ScBa2TaO6 [Amm2], on the lattice of ScPb2TaO6 by DFT-PBEsol (remark: doubtful) => hole mass (harmonic mean over directions) 0.777 m_e
MnFe$_2$Pd$_3$Ni$_6$ [Pmm2, #25] by PET-OMat-S (machine-learned potential) => energy of formation -0.09 eV/atom
LaCuOSe [P4/nmm, #129] by r2SCAN+D3(BJ) => volume 17.8 Å³/atom; vs measured: volume 18.19 Å³/atom (diffraction)
In3AlGa2P6 [P31m], -1% biaxial strain in the (0001) plane by GFN1-xTB (tight binding) => energy relative to the unstrained cell 2.196 meV/atom, mean in-plane stress, positive in tension -1.476 GPa
NbCrCN [P3m1, #156], +3% biaxial strain in the (11-20) plane, other dimensions held by DFT-PBEsol => calculated band gap 0.00 eV
K2CuBiCl6 [Fm-3m] by DFT-PBE => calculated smallest direct gap 1.734 eV
fcc Pt, at 6 GPa by MEAM (force field) => volume 14.7 Å³/atom; vs measured: Pt (Fm-3m) at ambient pressure: volume 15.08 Å³/atom (diffraction)
AlB$_3$N$_2$Sb$_2$ [P3m1, #156] by DFT-PBEsol => density 5.264 g/cm³, mean distance to the nearest neighbour 1.913 Å, lattice constant a 3.325 Å, lattice constant c 10.91 Å, mean distance from the Sb site to its 4 nearest neighbours 2.179 Å
NiMo [P$\bar{6}$m2, #187] by DFT-PBEsol => mean Fermi velocity 4.489 10⁵ m/s
zinc blende MoN by DFT (r2SCAN) => density of states within about 0.2 eV of the Fermi level 1.050 states/eV per atom, mean Fermi velocity 3.847 10⁵ m/s
Ba2AlTaO6 [P4/mmm], +1% biaxial strain in the (100) plane by DFT-PBEsol => volume 13.0 Å³/atom
NbMo3Se8 [Pmm2], +3% uniaxial strain along [001] by r2SCAN+D3(BJ) => volume 21.1 Å³/atom
ordered W$_{0.5}$Mo$_{0.5}$S$_2$, atomically thin sheet, +1.5% uniaxial strain along a shortest lattice vector by DFT-PBE => hole mass (harmonic mean over directions) 2.565 m_e, energy relative to the unstrained cell 2.446 meV/atom, uniaxial stress, positive in tension 1.850 N/m
TaNb$_2$N$_3$ [Cm, #8] by DFT-PBEsol => shortest distance from Ta to its first shell of neighbours 2.203 Å, longest distance from Ta to its first shell of neighbours 2.215 Å
rutile TiO$_2$, at 7.5 GPa by GFN1-xTB (tight binding) => volume 8.8 Å³/atom; vs measured: TiO2 (P42/mnm) at ambient pressure: volume 10.41 Å³/atom (diffraction)
FeCoB [Ima2], -0.75% biaxial strain in the (001) plane by DFT (LDA) => longest distance from Co to its first shell of neighbours 2.620 Å, strain normal to the (001) plane 0.688 %
La$_2$NiZrO$_6$ [P4/mmm, #123] by DFT-PBEsol => density of states within about 0.2 eV of the Fermi level 0.182 states/eV per atom, spin polarisation near the Fermi level 11.52 %, largest spin moment on one atom 0.407 μB
Al$_3$B$_3$N$_4$Sb$_2$ [P3m1, #156] by rev-vdW-DF2 => density 3.728 g/cm³, mean distance to the nearest neighbour 1.935 Å, lattice constant a 2.929 Å, lattice constant c 24.76 Å, mean distance from the Sb site to its 3 nearest neighbours 2.707 Å
SnSi7C8 [P3m1], +1.2% biaxial strain in the (0001) plane by DFT-PBEsol => mean electron mass 0.38 m_e
Ag$_5$PdSn$_2$ [Pm, #6] by DFT (r2SCAN) => density of states within about 0.2 eV of the Fermi level 0.297 states/eV per atom
Zr$_2$MoHfSi$_4$ [Pm, #6] by PET-OMat-S (machine-learned potential) => bulk modulus 154 GPa
Si2CGe [R3m], +0.5% uniaxial strain along [0001] by DFT-PBE => lattice constant a 3.447 Å, lattice constant c 18.04 Å, density 3.778 g/cm³, mean distance to the nearest neighbour 2.050 Å, shortest distance from Si to its first shell of neighbours 1.920 Å, longest distance from Si to its first shell of neighbours 2.062 Å
TiTaRuCu [P4mm, #99] by DFT-PBE => resistivity times mean free path, ρλ (in the basal plane) 16.68 10⁻¹⁶ Ω m², resistivity times mean free path, ρλ (along c) 33.28 10⁻¹⁶ Ω m²
GaAl$_2$BN$_4$ [P3m1, #156] by PET-OMAD-S (machine-learned potential) (remark: without LO-TO splitting) => top optical phonon 1099 cm-1